Simulation summary

When K2NiF4-type Ca2GeO4 in I4/mmm is calculated with DFT-HSE06, the calculated minimum direct band gap is 5.640 eV and the median of the energy distribution of optical transitions is 11.68 eV. When Al3SbAs2 in P-3m1 is calculated with DFT-PBEsol, the C33 is 127.2 GPa, the C44 is 45.23 GPa, the ν (Hill average) is 0.290, the longitudinal sound velocity vl (polycrystalline) is 5.145 km/s, the polycrystalline shear wave velocity is 2.798 km/s and the Debye temperature ΘD from the average sound velocity is 343.7 K. We ran SevenNet-0+D3(BJ) (machine-learned potential) on C10Br8 in P21/c and found that its mean atomic volume is 21.5 Å³/atom. In experiments on C10Br8 (Pbcn), the volume is 20.44 Å³/atom (100 K, diffraction). When ordered Mg0.4Cd0.2Zn0.4Se in I-4m2 (+3.6% uniaxial strain along [100]) is calculated with PET-MAD-S 1.6 (machine-learned potential), the energy difference ΔE with respect to the unstrained lattice is 5.881 meV atom⁻¹ and the stress along the uniaxial loading direction (positive for tension) is 2.077 GPa. We ran DFT-HSE06 on VMn2CoO6 in P1 (on the lattice of CoMn2NbO6) (remark: doubtful) and found that its largest atomic spin magnetic moment is 3.885 Bohr magnetons. When Cd3Hf5 in P4/mmm is calculated with DFT-PBEsol, the mean atomic volume is 20.7 Å³/atom. When a sheet of Bi2Te3 is calculated with DFT-r2SCAN, the mean nearest-neighbor separation is 2.981 Å, the geometric thickness (center to center of the outermost atoms) is 6.586 Å, the a-axis lattice constant is 4.393 Å, the lattice parameter b is 11.01 Å and the average distance from the Bi site to its first coordination shell is 3.098 Å. When MoNO5 in C2/c (at 4 GPa) is calculated with optB88-vdW, the net spin moment is 0.09 μB per atom. When C9H9ClO3 in P21 (at 1.5 GPa) is calculated with DFT-r2SCAN (remark: doubtful: the k-points may have missed a band edge, or a crossing of bands), the electron band mass is 5.85 mₑ. When GaSF in P3m1 (at 1 GPa) is calculated with DFT (LDA), the mean atomic volume is 17.7 Å³/atom. We ran DFT-HSE06 on CuAuSn in I4/mmm and found that its electronic density of states near the Fermi level (within about 0.2 eV) is 0.245 states/eV per atom. When ordered Hf1.5Ti0.5Ir3 in Amm2 is calculated with DFT-r2SCAN, the heat of formation is -0.77 eV atom⁻¹.